Crystal & Space group & Functional & Result & measured \\
\hline
monoclinic calcium iron nitride (Ca$_2$FeN$_2$) & C2/m, #12 & Boltzmann equation in r²SCAN & off-diagonal share of the lattice thermal conductivity at 300 K from r2SCAN Boltzmann transport 2.54 %; mean relative phonon linewidth at 300 K (r2SCAN) 1.4 % & - \\
rhombohedral Al$_4$C$_3$ & - & Boltzmann equation in r²SCAN & off-diagonal share of the lattice thermal conductivity at 300 K from r2SCAN Boltzmann transport 1.20 %; lattice thermal conductivity anisotropy ratio κ$_{max}$/κ$_{min}$ at 300 K (BTE, r2SCAN) 1.01; lattice contribution to the thermal conductivity along the least conducting axis at 300 K, calculated by solving the BTE with the r²SCAN functional 28.27 W/m-K; mean relative spectral width of the phonon modes at 300 K from Boltzmann transport theory at the r²SCAN level 1.21 %; Tr(κ$_L$)/3 at 300 K from DFT (r2SCAN) and the Boltzmann transport equation 28.44 W/m-K; r2SCAN orientationally averaged lattice thermal conductivity κ$_{lat}$ for 20 nm grains at 300 K 9.66 W/m-K & - \\
trigonal LaPdSbO$_6$ & P312, #149 & Boltzmann equation in r²SCAN & off-diagonal share of the lattice thermal conductivity at 300 K from r2SCAN Boltzmann transport 1.64 %; lattice thermal conductivity anisotropy ratio κ$_{max}$/κ$_{min}$ at 300 K (BTE, r2SCAN) 1.41; lattice contribution to the thermal conductivity along the least conducting axis at 300 K, calculated by solving the BTE with the r²SCAN functional 7.09 W/m-K; mean relative spectral width of the phonon modes at 300 K from Boltzmann transport theory at the r²SCAN level 0.85 %; Tr(κ$_L$)/3 (r2SCAN, T = 300 K) 9.02 W/m-K & - \\
zircon-type HfSiO$_4$ & - & Boltzmann equation in r²SCAN & off-diagonal share of the lattice thermal conductivity at 300 K from r2SCAN Boltzmann transport 1.60 %; lattice thermal conductivity anisotropy ratio κ$_{max}$/κ$_{min}$ at 300 K (BTE, r2SCAN) 1.15; lattice contribution to the thermal conductivity along the least conducting axis at 300 K, calculated by solving the BTE with the r²SCAN functional 19.34 W/m-K; mean relative spectral width of the phonon modes at 300 K from Boltzmann transport theory at the r²SCAN level 1.00 %; Tr(κ$_L$)/3 at 300 K from DFT (r2SCAN) and the Boltzmann transport equation 20.28 W/m-K; r2SCAN orientationally averaged lattice thermal conductivity κ$_{lat}$ for 20 nm grains at 300 K 5.98 W/m-K & thermal conductivity 11 W/(m K) (polycrystal, 295 K) \\